First-principles data

## tetragonal SrTiO3 [I4/mcm]
DFT-PBE results
remark: without LO-TO splitting
ω_max(Γ): 790 cm-1
experimental value: SrTiO3 (cubic perovskite, Pm-3m): highest zone-centre phonon = 544 cm⁻¹ (single crystal, 300 K, infrared ellipsometry)

## rhombohedral Co2IrRh [R-3m, #166]
MACE-MPA-0 (machine-learned potential) results
Voigt–Reuss–Hill shear modulus: 137.5 GPa
VRH Young's modulus: 348.3 GPa
elastic constant C11: 502.7 GPa
elastic constant C12: 183.3 GPa
elastic constant C13: 121.3 GPa
elastic constant C33: 407.5 GPa

## FeNiB [Amm2], +1.5% uniaxial strain along [001]
DFT-PBE results
average volume per atom: 9.0 Å³ per atom

## rhombohedral Mn2SeTe [R3m, #160], at the lattice parameters of Zn2SeTe
DFT-PBE results
average nearest-neighbor distance: 2.535 Å
average distance from the Mn site to its 4 nearest neighbors: 2.590 Å

## tetragonal FeNbO6Pb2 [P4/mmm, #123]
DFT-r2SCAN results
unit-cell parameter a: 3.987 Å
c: 8.081 Å
mass density: 8.523 g cm⁻³
average nearest-neighbor distance: 2.121 Å
minimum first-shell distance around Fe: 1.993 Å
largest Fe–ligand distance in the first coordination shell: 2.067 Å
experimental value: PbNb0.5Fe0.5O3 (alloy, rhombohedral perovskite, R3m): density = 8.47 g/cm³ (ceramic, 298 K, X-ray density, X-ray diffraction)

## trigonal Cu2InLuO4 [P-3m1, #164]
DFT-PBE results
remark: doubtful
hole effective mass (harmonic mean over directions): 3.672 m0

## rhombohedral MnGeO3 (manganese metagermanate) [R3c, #161]
PET-OMat-S (machine-learned potential) results
bulk elastic modulus: 165 GPa

## trigonal Al2Ga [P-3m1, #164], uniaxial [0001] strain of +1.5%
PBEsol+SOC results
electronic DOS in a window of about ±0.2 eV centered on the Fermi energy: 0.389 states/eV per atom
⟨v_F⟩: 14.48 10⁵ m/s

## tetragonal AsF5 (arsenic pentafluoride) [I4/m, #87], at a pressure of 0.5 GPa
DFT (LDA) results
remark: doubtful: it relaxed to a cell whose proportions differ from the given one's by over 8%
average volume per atom: 11.1 Å³ per atom
experimental value: AsF5 (P63/mmc) at ambient pressure: volume = 15.42 Å³/atom (diffraction)

## hexagonal S2ScTl [P63/mmc, #194], shear strain of +3.6% between the [0001] and [1-100] directions
DFT-PBEsol results
remark: doubtful
effective mass of electrons: 0.89 m0

## trigonal AlAsIn3P3 [P3m1, #156], uniaxial [0001] strain of -0.75%
DFT (LDA) results
hole effective mass (harmonic mean over directions): 0.131 m0

## KNbO3 [Pm-3m], +2.25% biaxial strain in the (001) plane, other dimensions held
PET-OMAD-S (machine-learned potential) results
remark: without LO-TO splitting
ω_max(Γ): 455 cm-1
experimental value: unstrained KNbO3 (cubic, Pm-3m): highest zone-centre phonon = 815 cm⁻¹ (1180 K, LO3 mode, IR reflectance)

## tetragonal AsCr2 [P4/nmm, #129], -2% (001) biaxial strain
DFT-r2SCAN results
remark: doubtful
calculated bandgap: 0.00 eV

## monoclinic AlIn2N4Sc [Cm, #8]
LAK results
average volume per atom: 14.3 Å³ per atom

## NiPt [P-3m1]
SevenNet-l3i5 (machine-learned potential) results
average volume per atom: 14.2 Å³ per atom

## rock-salt InN [Fm-3m]
DFT-PBE results
remark: without LO-TO splitting
ω_max(Γ): 251 cm-1
experimental value: InN (F-43m): highest zone-centre phonon = 457 cm⁻¹ (film, Raman scattering)

## orthorhombic Ag5Bi2Cu [Pmm2, #25]
MACE-MPA-0 (machine-learned potential) results
average volume per atom: 20.7 Å³ per atom

## rhombohedral BiFe2O6Sc [R3, #146], ferromagnetic configuration
DFT-HSE06 results
net magnetic moment μ: 0.60 μB per atom

## trigonal AsBiMnRh [P3m1, #156]
DFT-PBE results
average volume per atom: 20.0 Å³ per atom

## tetragonal BiGa4Sb3 [P-4m2, #115]
SevenNet-0+D3(BJ) (machine-learned potential) results
remark: without LO-TO splitting
ω_max(Γ): 194 cm-1

## GeBiSbTe4, sheet
DFT (LDA) results
ionization potential (IP): 5.27 eV

## trigonal MgO3Zn2 [P3m1, #156]
SevenNet-0 (machine-learned potential) results
heat of formation: -1.87 eV atom⁻¹

## trigonal Cl9CsW3 [P-3, #147], -0.8% (0001) biaxial strain
DFT-PBEsol results
calculated bandgap: 0.00 eV

## trigonal CHfN5Nb5 [P3m1, #156], at a pressure of 8 GPa
DFT (LDA) results
electronic DOS in a window of about ±0.4 eV centered on the Fermi energy: 0.399 states/eV per atom

## CuAu-ordered GaInSb2
DFT-r2SCAN results
unit-cell parameter a: 4.485 Å
c: 6.366 Å
mass density: 5.551 g cm⁻³
average nearest-neighbor distance: 2.720 Å

## cubic barium stannate [Pm-3m, #221]
DFT-HSE06 results
calculated smallest valence-to-conduction band gap at the same k-point: 2.498 eV
experimental value: smallest direct gap = 3.57 eV (cubic perovskite, single crystal, 300 K, STEM-EELS)

## trigonal BInP2 [P3m1, #156]
PET-MAD-S 1.6 (machine-learned potential) results
lowest ω_opt(Γ) (< 0 if imaginary): 96.83 cm-1

## orthorhombic MoSi6W2 [C222, #21]
WC results
average volume per atom: 13.4 Å³ per atom

## orthorhombic Mo2Se8TaW [Pmm2, #25]
PBE+D3(BJ) results
largest W–ligand distance in the first coordination shell: 2.540 Å

## Ga3PAs2 [Cc]
DFT-r2SCAN results
hole effective mass (harmonic mean over directions): 0.159 m0

## tetragonal O5VW [I4mm, #107], at a pressure of 3 GPa
DFT-PBE results
DOS at E_F: 0.314 states/eV per atom
degree of spin polarisation around E_F: 5.72 %

## tetragonal HfO8Zr3 [P4/mmm, #123]
DFT-r2SCAN results
calculated bandgap: 3.93 eV